Calculated properties

[DFT-PBEsol] MgRhCuGa (Pmmm): mean atomic volume = 14 A^3/atom
[PET-OMat-S (machine-learned potential)] ZrMo2C (Cmmm): lowest zone-centre optic mode frequency (negative when imaginary) = 115.6 cm⁻¹
[DFT-HSE06] Ti2Mo2Se5Te3 (P3m1), +3% biaxial strain in the (0001) plane: density of states N(E) averaged over approximately E_F ± 0.4 eV = 0.157 states/eV per atom
[DFT-HSE06] kesterite-type Cu2ZnSnS4, [001] axis strained uniaxially by +2%: computed bandgap = 1.4 eV
[r2SCAN+D4] Li2RbPSe3S (Cm): conduction-band effective mass = 0.60 m_e
[DFT-PBEsol] WVC2 (P31m): resistivity ρ at 300 K = 43 μΩ cm
[DFT-HSE06] Mo2Rh3Ag3 (Amm2) (remark: doubtful: it includes the strain energy of another functional's geometry): ΔE_f = 0.3 eV/atom
[DFT-HSE06] LaSH (P-6m2) (remark: doubtful: it includes the strain energy of another functional's geometry): ΔE_f = -1.8 eV/atom
[DFT-r2SCAN] Sr4GeTeI2 (P2/m), [100] axis strained by +3%, remaining dimensions unchanged: mean NN distance = 3.247 Å, minimum distance from I to its nearest neighbors = 3.534 Å, distance from iodine to the furthest atom in its first coordination sphere = 3.887 Å
[DFT-r2SCAN] AuCuIn4 (P4/mmm): mean atomic volume = 22 A^3/atom
[DFT-PBEsol] rocksalt ScSe (Fm-3m), biaxial ε_∥ = -2%, (001) plane: mean atomic volume = 19 A^3/atom; vs experiment: unstrained ScSe (Fm-3m): volume = 20.09 Å³/atom (diffraction)
[TASK] Mg2LaAgF8 (I4/mmm): reciprocal of the direction-averaged inverse hole effective mass = 8.365 m_e